Simulation summary

Task: estimate the PBE+D3 result for KO₃Br (space group R3m) (-2% biaxial strain in the (0001) plane).
Answer: hole effective mass (harmonic mean over directions) 1.478 m_e, strain energy 2.283 meV/atom and mean in-plane normal stress in the tension-positive convention -0.987 GPa

Q: What does PBEsol give for Hf₂V (space group P6̄m2)?
A: The density of states within about 0.2 eV of the Fermi energy is 1.029 states/eV per atom and the mean Fermi speed is 2.739 10⁵ m/s.

Q: What does PET-MAD-S 1.6 (machine-learned potential) give for Li₃NbS₄ (space group P4̄3m)?
A: The compression modulus is 12 GPa.

Q: What does PBE0@PBE give for ordered In₀.₅Ga₀.₅S (space group P6₃mc) (+3% biaxial strain in the (0001) plane, other dimensions held)?
A: The calculated minimum vertical band gap is 1.982 eV.

Task: estimate the PET-OMat-S (machine-learned potential) result for TiW3Si8 (space group Immm).
Answer: softest optical mode frequency at q = 0 (negative if unstable) 142.1 1/cm

Task: estimate the PET-OMat-S (machine-learned potential) result for Fe2CoNi (space group P4/mmm) (-0.5% biaxial strain in the (001) plane).
Answer: average volume per atom 10.3 A^3/atom

Task: estimate the PBE result for CrCo₃ (space group R3̄m).
Answer: mean Fermi speed 2.570 10⁵ m/s, near-E_F spin polarization -27.71 % and largest single-site spin moment (m_max) 1.620 μB

Q: What does LAK give for Pb₄Sb₂O (space group I4/mmm) (remark: doubtful)?
A: The density of states within about 0.2 eV of the Fermi energy is 0.078 states/eV per atom.

Q: What does PBE give for Sc₄In₃N₇ (space group C2/m) (+2% uniaxial strain along [010])?
A: The hole effective mass (harmonic mean over directions) is 0.466 m_e, the strain energy is 3.217 meV/atom and the tension-positive uniaxial stress is 4.107 GPa.

Task: estimate the PET-OMat-S (machine-learned potential) result for C11b WSi₂.
Answer: softest optical mode frequency at q = 0 (negative if unstable) 255.2 1/cm

Q: What does PBEsol give for AgIn (space group Pm3̄m) (on the lattice of AgCd)?
A: The density of states within about 0.2 eV of the Fermi energy is 0.366 states/eV per atom, the mean Fermi speed is 11.57 10⁵ m/s, the elastic stiffness coefficient c11 is 108.3 GPa, the elastic stiffness coefficient c12 is 130.3 GPa and the elastic stiffness coefficient c44 is 12.71 GPa.

Q: What does GW (G₀W₀@PBE) give for InAlPSb (space group Pmm2) (+3% shear strain between [010] and [100])?
A: The calculated minimum vertical band gap is 0.573 eV.

Q: What does PBE give for ordered AgAl₀.₅Ga₀.₅S₂ (space group I4̄)?
A: The electron effective mass m* is 0.18 m_e.

Task: estimate the PBEsol result for ordered Ta₁.₆Nb₀.₄C (space group C2/m) (+3% uniaxial strain along [100]).
Answer: density of states within about 0.4 eV of the Fermi energy 0.343 states/eV per atom, strain energy 15.08 meV/atom and tension-positive uniaxial stress 10.87 GPa

Task: estimate the Tersoff (force field) result for Ge3Si (space group P63mc) (-2.4% biaxial strain in the (0001) plane, other dimensions held).
Answer: softest optical mode frequency at q = 0 (negative if unstable) 76.14 1/cm

Task: estimate the PBE result for Ge (space group Ia-3).
Answer: polycrystalline longitudinal elastic wave velocity v_l 4.441 km s⁻¹, v_t (polycrystal) 2.613 km s⁻¹ and Debye temperature (elastic) 307.5 K
When Ge (Fd-3m) is measured, the longitudinal speed of sound is 5.41 km/s and the transverse speed of sound is 3.1 km/s (293 K). When Ge (phase not stated) is measured, the Debye temperature is 374 K (low-temperature value).

Task: estimate the GLLB-SC result for InAlP2 (space group P-4m2) (-1% uniaxial strain along [001]).
Answer: hole effective mass (harmonic mean over directions) 0.303 m_e

Q: What does rev-vdW-DF2 give for molybdomenite (PbSeO₃) (-0.5% uniaxial strain along [100])?
A: The cell parameter a is 4.500 Å, the length of lattice vector b is 5.574 Å, the c-axis length is 6.622 Å, the mass per unit volume is 6.970 g/cc, the average nearest-neighbor distance is 1.892 Å and the d_min(Se–first shell) is 1.720 Å.
When PbSeO3 (P21/m) is measured, a = 4.544, b = 5.514, c = 6.634 Å (single crystal, single-crystal X-ray diffraction, on the paper's own axes). When unstrained PbSeO3 (monoclinic, P21/m) is measured, the density is 7 g/cm³ (298 K).

Q: What does PBE give for TbFeGe (space group P6̄m2)?
A: The E_form is -0.42 eV per atom.

Q: What does r2SCAN+rVV10 give for GeHf₃O₈ (space group C2) (+3.38% shear strain between [001] and [010]) (remark: doubtful: it includes the strain energy of another functional's geometry)?
A: The strain energy is 1.988 meV/atom.

Task: estimate the PBE+D3(BJ) result for W2SSe3 (space group P-6m2).
Answer: average volume per atom 19.2 A^3/atom

Task: estimate the PBEsol result for Mo₃InSe₃ (space group P6₃/m) (-2% biaxial strain in the (0001) plane).
Answer: average volume per atom 20.4 A^3/atom

Task: estimate the r2SCAN result for PbCd₂SeTe₂ (space group Imm2).
Answer: electron effective mass m* 0.35 m_e

Task: estimate the PET-MAD-S 1.6 (machine-learned potential) result for Ga2Hf3C4P (space group R3m).
Answer: softest optical mode frequency at q = 0 (negative if unstable) -31.51 1/cm